First-principles data

* Zn$_4$SSe$_3$ (space group P$\bar{4}$3m): r²SCAN mean phonon thermal conductivity κ$_{ph}$ at a temperature of 300 K 15.50 W/mK, direction-averaged lattice contribution to the thermal conductivity at 300 K with every element isotopically pure 16.16 W/mK
* AlGaO$_3$ (space group Pmn2$_1$): LDA calculated E$_g$^dir 2.521 eV; vs experiment: AlGaO3 (alloy, R-3c): band gap 6.45 eV (film, XPS energy-loss onset)
* Cr$_7$Ge (space group Pm$\bar{3}$), +1% (001) biaxial strain: r²SCAN density ρ 7.666 g cm⁻³, average nearest-neighbor distance 2.313 angstrom, minimum first-shell distance around Cr 2.221 angstrom, maximum first-shell bond length around chromium 2.800 angstrom, (001) out-of-plane strain -0.545 %
* Mo$_4$WTa (space group Cmmm), -3% (010) biaxial strain: r²SCAN calculated energy band gap 0.00 eV
* Mg$_5$SeTe$_4$ (space group I$\bar{4}$m2), at the lattice parameters of Mg$_5$STe$_4$: r²SCAN+D3(BJ) static dielectric constant 7.0
* nickel disilicide (space group Fm$\bar{3}$m): PBEsol mean atomic volume 13.0 Å3/atom; vs experiment: volume 13.17 Å³/atom (diffraction)
* Ba2Al3GaSe8 (space group Pm): r²SCAN average high-frequency dielectric constant 4.845, mean long-wavelength refractive index 2.201
* Ge$_2$Si (space group P$\bar{3}$m1), +0.75% (0001) biaxial strain: r²SCAN mean atomic volume 22.1 Å3/atom
* Ni$_2$W (space group P6/mmm): HSE06 (remark: without LO-TO splitting) top zone-centre optical mode 324 cm-1
* HgSnCs$_2$I$_6$ (space group R$\bar{3}$): PET-OMAD-S (machine-learned potential) (remark: without LO-TO splitting) top zone-centre optical mode 106 cm-1
* La2AgAuIn2Ga4 (space group C2), +1.6% biaxial strain in the (001) plane: r²SCAN maximum first-shell bond length around gold 2.730 angstrom, (001) out-of-plane strain -1.306 %
* InCu$_2$Ta (space group Fm$\bar{3}$m), at the lattice parameters of TaOs$_2$In: PBEsol (remark: without LO-TO splitting) top zone-centre optical mode 159 cm-1
* Al$_9$Y$_2$Ca (space group R$\bar{3}$m): LDA calculated energy band gap 0.00 eV
* ZnBeTe$_2$ (space group R3m), +1.2% (0001) biaxial strain: PBEsol+D3(BJ) strain energy 2.378 meV/atom, mean in-plane stress σ$_∥$ (positive = tensile) 1.448 GPa
* MgHg2Zn3Te6 (space group P3m1): r²SCAN hole conductivity effective mass (directional harmonic mean) 0.221 m_0
* Zr2W2C3 (space group Imm2): PBEsol heat of formation -0.40 eV atom⁻¹
* WPtCu (space group P4/nmm), +1% biaxial strain in the (110) plane: MACE-MPA-0 (machine-learned potential) mean atomic volume 14.8 Å3/atom
* Ba$_2$TeCl$_2$ (space group P$\bar{3}$m1): r²SCAN heat of formation -2.60 eV atom⁻¹
* Sr2PdAl2Ga (space group P-6m2): HSE06 (remark: doubtful: it includes the strain energy of another functional's geometry) heat of formation -0.51 eV atom⁻¹
* BeCdSe2 (space group Cm): PBEsol polycrystalline transverse sound velocity 2.288 km s⁻¹, Debye temperature Θ$_D$ from the average sound velocity 272.6 K
* HfCdN$_2$ (space group R$\bar{3}$m), +0.8% (0001) biaxial strain: SCAN+rVV10 calculated energy band gap 2.04 eV
* MgCu$_2$SiSe$_2$Te$_2$ (space group Fmm2): rVV10+U mean atomic volume 26.0 Å3/atom
* K2CuIrH6 (space group P-3m1), +1% biaxial strain in the (0001) plane: MACE-MPA-0+D3(BJ) (machine-learned potential) strain energy 0.533 meV/atom, mean in-plane stress σ$_∥$ (positive = tensile) 0.625 GPa
* Al$_2$In$_2$N$_3$As (space group Pmm2): r²SCAN mean atomic volume 15.3 Å3/atom